Calculated properties

Q: What does HSE06 give for MgSc3FeCo [I4/mmm, no. 139]?
A: The theoretical bandgap is 0.0 eV.

Q: What does HSE06 give for Sr4Ir2Pt2C3N [Fmmm, no. 69]?
A: The DOS within ~0.4 eV of E_F is 0.271 states/eV per atom.

Task: estimate the r2SCAN result for Sc2HfZrN2O4 [C2, no. 5].
Answer: mass per unit volume 6.062 g/cm³, mean nearest-neighbour distance 2.065 Å, lattice parameter a 9.698 Å, b-axis lattice constant 5.702 Å, cell length c 5.371 Å and lattice parameter β (conventional cell) 123.6 degrees

Task: estimate the r2SCAN result for TiAuZn2 [P4/mmm, no. 123].
Answer: average volume per atom 16 Å³/atom

Q: What does PET-OMat-S (machine-learned potential) give for Hf3V2CN4 [P3m1, no. 156]?
A: The average volume per atom is 11 Å³/atom.

Q: What does HSE06+D3(BJ) give for SmYO2Br2 [Imma, no. 74]?
A: The theoretical bandgap is 3.2 eV.

Q: What does vdW-DF3-opt2 give for MgY3O [Pm-3m]?
A: The average volume per atom is 22 Å³/atom.

Task: estimate the PET-MAD-S 1.6 (machine-learned potential) result for Ca2Pt2Sn [Immm] (remark: without LO-TO splitting).
Answer: highest-frequency Γ mode without LO–TO splitting 204 cm-1

Q: What does PBE0 give for InGaO3 [R3c] (+1.5% biaxial strain in the (0001) plane)?
A: The theoretical minimum vertical band gap is 4.022 eV.
In experiments on unstrained InGaO3 (β-Ga2O3 type, C2/m), the band gap is 3.3 eV (approximate).

Task: estimate the r2SCAN result for MoPt2 [Immm, no. 71] (-1.6% biaxial strain parallel to (100)).
Answer: lattice parameter a 2.798 Å, b-axis lattice constant 3.892 Å, cell length c 8.172 Å, mass per unit volume 18.14 g/cm³, mean nearest-neighbour distance 2.702 Å and minimum distance from Mo to its nearest neighbors 2.746 Å
In experiments on MoPt2 (Immm), a = 2.765, b = 3.938, c = 8.296 Å (diffraction, on the paper's own axes).

Q: What does PET-OMat-S (machine-learned potential) give for Pb4CdS5 [I4/m, no. 87]?
A: The formation energy from the elements is -0.5 eV per atom.

Q: What does HSE06 give for Sc6O [P-31m, no. 162] (under uniaxial strain of -1.5% in the [0001] direction)?
A: The lowest zone-centre optic mode frequency (negative when imaginary) is 148.6 cm-1.